{"compound": "zinc-blende gallium phosphide", "space_group": "F-43m", "system": "(110) facet, thickness t = 3.8 Å", "method": "PBE+D3(BJ)", "EA [eV]": 3.74, "measured": "electron affinity 3.74 eV ((110) face, photoemission ionisation energy less the band gap)"}
{"compound": "beta-GaS", "space_group": "P63/mmc", "system": "sheet, 2 layers", "method": "r²SCAN+D3(BJ)", "EA [eV]": 3.82}